Calculated properties

Calculations on AuGaO2 (space group No. 156) with DFT (PBE) yield a cell volume per atom of 14 Å^3/atom.
With DFT (r2SCAN), we obtain for TaN (space group P63/mmc) (-0.5% biaxial strain in the (11-20) plane) a unit-cell parameter a of 2.943 Å, a cell parameter along the c axis of 5.616 Å, a ρ_calc of 15.30 g/cm^3, a mean nearest-neighbour distance of 2.203 Å, a shortest N–neighbor distance in the first coordination shell of 2.203 Å and a longest N bond length in the first coordination shell of 2.209 Å. Experimentally, unstrained TaN (P63/mmc) has a = 3.048, c = 4.918 Å (diffraction). Experimentally, unstrained TaN (hexagonal, P-62m) has a density of 14.36 g/cm³ (theoretical density).
With DFT (PBEsol), we obtain for InBNP (space group No. 160) a ρ_calc of 5.155 g/cm^3, a mean nearest-neighbour distance of 1.810 Å, a unit-cell parameter a of 3.359 Å, a cell parameter along the c axis of 16.87 Å and an average of the 3 shortest interatomic distances from the P site of 2.060 Å.
With HSE06@PBE, we obtain for ordered Cd0.8Zn0.2Te (space group No. 44) a theoretical electronic band gap of 1.4 eV. Measurements on Cd0.8Zn0.2Te (alloy, F-43m) find a band gap of 1.57 eV (300 K, optical transmission cut-on).
Calculations on YInTeSe (space group No. 160) with DFT (LDA) yield a heat of formation of -1.2 eV atom⁻¹.
With MACE-MPA-0 (machine-learned potential), we obtain for PdPtI4 (space group No. 7) a cell volume per atom of 36 Å^3/atom.
With optB88-vdW, we obtain for aluminum tantalate (space group No. 65) (under +1.8% shear between [100] and [001]) a theoretical electronic band gap of 1.9 eV.
Calculations on cubic cesium lead bromide (space group No. 221) with DFT (LDA) yield a second-order elastic constant C44 of 3.83 GPa, a ν (Hill average) of 0.333, a longitudinal sound velocity vl (polycrystalline) of 2.752 km/s, a speed of sound (shear waves, polycrystal) of 1.376 km/s and a Debye temperature from elastic constants of 136.5 K. In the lab, it shows a C44 of 2.45 GPa (at 420 K, by inelastic neutron scattering, on a single crystal).
With EAM (force field), we obtain for TiCo2Al (space group No. 123) (remark: doubtful: it relaxed to a cell whose proportions differ from the given one's by over 8%) a cell volume per atom of 14 Å^3/atom.
With TPSS, we obtain for Pb2FeBiO6 (space group Fm-3m) (remark: not the ground state; doubtful: the k-mesh, or the interpolation on it, may be too coarse) a net spin moment of 0.3 Bohr magnetons per atom.
Calculations on Sr2RuFeO6 (space group No. 139) with DFT (r2SCAN) yield a largest local magnetic moment (spin contribution) of 4.060 Bohr magnetons.
With DFT (r2SCAN), we obtain for MgVAsO6 (space group No. 8) (remark: doubtful) an electron effective mass of 2.97 m_e.
With TPSS, we obtain for ordered Hf0.25Ti0.75Si (space group No. 47) a DOS within ~0.2 eV of EF of 0.549 states/eV per atom.
Calculations on TaScS2 (space group P-6m2) with DFT (PBE) (remark: without LO-TO splitting) yield a highest phonon wavenumber at q = 0 (without LO–TO splitting) of 407 cm^-1.
Calculations on Fe2Pt2Ni (space group No. 107) (in the Fe2Co2Ni lattice) with DFT (PBEsol) yield a mean nearest-neighbour distance of 2.352 Å and an average of the 14 shortest interatomic distances from the Pt site of 2.661 Å.
With GFN1-xTB (tight binding), we obtain for silicon carbide (space group No. 156) (biaxially strained by -2.4% in the (10-10) plane) a cell volume per atom of 11 Å^3/atom. In the lab, unstrained SiC (27-layer polytype, R3m) shows a volume of 10.34 Å³/atom (diffraction).
With WC, we obtain for ordered MgSe0.25Te0.75 (space group No. 115) an electron effective mass of 0.19 m_e.
With PW91, we obtain for HfN (space group F-43m) a DOS within ~0.2 eV of EF of 0.319 states/eV per atom and a mean Fermi speed of 7.426 10⁵ m/s.
With PBE0@PBE, we obtain for HfSnS2Se2 (space group No. 156) (under an applied pressure of 4 GPa) a theoretical electronic band gap of 1.8 eV.
With DFT (r2SCAN), we obtain for Pb3Ti2SnO9 (space group No. 8) a theoretical minimum direct energy gap of 3.008 eV.
Calculations on In3P2As (space group No. 9) (-0.5% uniaxial deformation along [001]) with DFT (PBEsol) yield a theoretical electronic band gap of 0.2 eV.
With PBE+U, we obtain for RbGdTa2O7 (space group P4/mmm) a unit-cell parameter a of 3.892 Å and a cell parameter along the c axis of 11.28 Å.
With DFT (PBEsol), we obtain for Ce2CuS4 (space group No. 139) a cell volume per atom of 20 Å^3/atom.
With DFT (PBEsol), we obtain for Au2HgSn (space group No. 187) (under an applied pressure of 0.5 GPa) a DOS within ~0.4 eV of EF of 0.349 states/eV per atom.